Calculated properties

Within PET-OMAD-S (machine-learned potential), tetragonal Zr3V2Zn in #123 (remark: not the ground state; without LO-TO splitting) is found to have a highest Γ-point phonon frequency of 222 cm-1.

tetragonal RuPt4 in #87 was studied in MACE-MPA-0 (machine-learned potential) (remark: without LO-TO splitting), where its highest Γ-point phonon frequency equals 163 cm-1.

Within r²SCAN, cubic HfNH in #216 (remark: without LO-TO splitting) is found to have a highest Γ-point phonon frequency of 1205 cm-1.

Within HSE, Pb3Nb2O8 in R-3m (remark: without LO-TO splitting) is found to have a highest Γ-point phonon frequency of 894 cm-1.

TiPtAu2 in P4/mmm was studied in HSE (remark: without LO-TO splitting), where its highest Γ-point phonon frequency equals 217 cm-1.

orthorhombic La2Cu3Ge in #25 was studied in GGA-PBEsol (remark: without LO-TO splitting), where its highest Γ-point phonon frequency equals 241 cm-1.

rutile SnO2 in P42/mnm (+2% biaxial strain in the (100) plane) was studied in rigid-ion Morse (force field) (remark: without LO-TO splitting), where its highest Γ-point phonon frequency equals 839 cm-1. Experimentally, unstrained SnO2 (rutile, P42/mnm) has a highest zone-centre phonon of 779.5 cm⁻¹ (powder, 80 K, Raman spectroscopy).

trigonal In6N3PAs2 in #157 was studied in PET-OMAD-S (machine-learned potential) (remark: without LO-TO splitting), where its highest Γ-point phonon frequency equals 481 cm-1.

orthorhombic InSbSe3 in #36 (uniaxial [100] strain of -3%) was studied in r²SCAN+D3(BJ) (remark: without LO-TO splitting), where its highest Γ-point phonon frequency equals 232 cm-1.

Within rev-vdW-DF2, LiMgPtP in F-43m (remark: without LO-TO splitting) is found to have a highest Γ-point phonon frequency of 356 cm-1.

Within GGA-PBEsol, cubic TiAgCu4 in #216 (+3% shear deformation between [001] and [110]) (remark: without LO-TO splitting) is found to have a highest Γ-point phonon frequency of 369 cm-1.

rhombohedral TiNbMo3 in #160 was studied in HSE (remark: without LO-TO splitting), where its highest Γ-point phonon frequency equals 275 cm-1.

monoclinic CoV2O6 in #12 was studied in GGA-PBEsol (remark: without LO-TO splitting), where its highest Γ-point phonon frequency equals 922 cm-1.

Within GGA-PBEsol, trigonal LiLaSe2 in #164 (remark: without LO-TO splitting) is found to have a highest Γ-point phonon frequency of 319 cm-1.

rhombohedral Sc2ZrN2 in #166 was studied in r²SCAN+D3(BJ) (remark: without LO-TO splitting), where its highest Γ-point phonon frequency equals 519 cm-1.

Within r²SCAN, tetragonal SrCaTe2 in #123 (remark: without LO-TO splitting) is found to have a highest Γ-point phonon frequency of 144 cm-1.